Calculated properties

## InGa2AlS6 (Cm)
PBEsol results
electron effective mass: 0.16 m_e

## In4Ga2N3As3 (Cm)
PET-MAD-S 1.6 (machine-learned potential) results
formation energy: -0.10 eV/atom

## FePO4 (Cmcm), spins alternating (001) planes
rSCAN results
largest spin moment on one atom: 4.149 μB
experimental value: FePO4 (Pnma): ordered moment 4.15 μB (for Fe, at 2 K, by neutron diffraction, on a powder)

## rhombohedral HfTaC$_2$ (R$\bar{3}$m)
PBE results
remark: doubtful: it includes the strain energy of another functional's geometry
formation energy: -0.85 eV/atom

## orthorhombic GaSb (Cmcm)
PBEsol results
volume: 22.8 Å³/atom

## trigonal Hf$_4$ZrTa$_5$Si$_6$ (P3)
PBEsol results
formation energy: -0.66 eV/atom

## SnSe2, sheet
LDA results
mean in-plane Young's modulus of the sheet: 67.19 N/m

## monoclinic ordered Sc$_{0.5}$Al$_{0.5}$BN$_2$ (Pm)
PBE results
mean distance from the Sc site to its 4 nearest neighbours: 2.114 Å

## FeMnO3 (R-3)
PBE results
volume: 10.0 Å³/atom

## AlGa (P4/mmm)
rVV10 results
volume: 17.7 Å³/atom

## ZnCdRh4O8 (F-43m)
MACE-MPA-0 (machine-learned potential) results
bulk modulus: 162 GPa

## cubic Co (Fm$\bar{3}$m)
PBEsol results
bulk modulus: 247 GPa
experimental value: bulk modulus 182 GPa (300 K)

## monoclinic Y$_2$Sc$_4$InN$_7$ (Cm), -2.25% strain along [100], no Poisson relaxation
PET-OMAD-S (machine-learned potential) results
energy relative to the unstrained cell: 6.865 meV/atom
uniaxial stress, positive in tension: -8.335 GPa

## ordered In$_{0.5}$Ga$_{0.5}$S, 2D slab
PET-OMat-S (machine-learned potential) results
mean in-plane Young's modulus of the sheet: 58.17 N/m

## NiI2 (C2/m), -2.4% uniaxial strain along [100]
PBE results
magnetic moment: 0.00 μB/atom

## orthorhombic Nb$_3$AlCN$_3$ (Pmm2)
r2SCAN results
volume: 10.4 Å³/atom

## cubic PdSb (Fm$\bar{3}$m)
MACE-MPA-0 (machine-learned potential) results
energy relative to the P63/mmc structure: 195.4 meV/atom

## tetragonal Cs$_2$Cu$_2$TiSe$_4$ (P4$_2$/mcm), under 1 GPa
r2SCANh results
theoretical smallest direct gap: 2.454 eV

## Ti3Sn (Pm-3m), +1.5% uniaxial strain along [001]
SevenNet-l3i5 (machine-learned potential) results
remark: without LO-TO splitting
highest zone-center phonon: 189 cm-1

## rhombohedral Li$_2$BiNbO$_6$ (R3), uniaxially strained by +0.5% along [0001]
PBEsol results
volume: 11.0 Å³/atom

## orthorhombic MgZr$_2$O$_5$ (Cmcm)
PBEsol results
electron effective mass: 1.50 m_e

## cubic Ir$_3$Pd (Pm$\bar{3}$m)
PET-OMat-S (machine-learned potential) results
longitudinal speed of sound in a polycrystal: 4.848 km/s
transverse speed of sound in a polycrystal: 2.552 km/s
elastic Debye temperature: 347.0 K

## CsCl-type AgF
PBEsol results
volume: 12.9 Å³/atom
experimental value: AgF (Fm-3m): volume 14.89 Å³/atom (diffraction)

## FeBiSbTe$_4$, 2D slab
LDA results
density of states within about 0.2 eV of the Fermi level: 1.022 states/eV per atom
spin polarisation near the Fermi level: -46.61 %
largest spin moment on one atom: 2.849 μB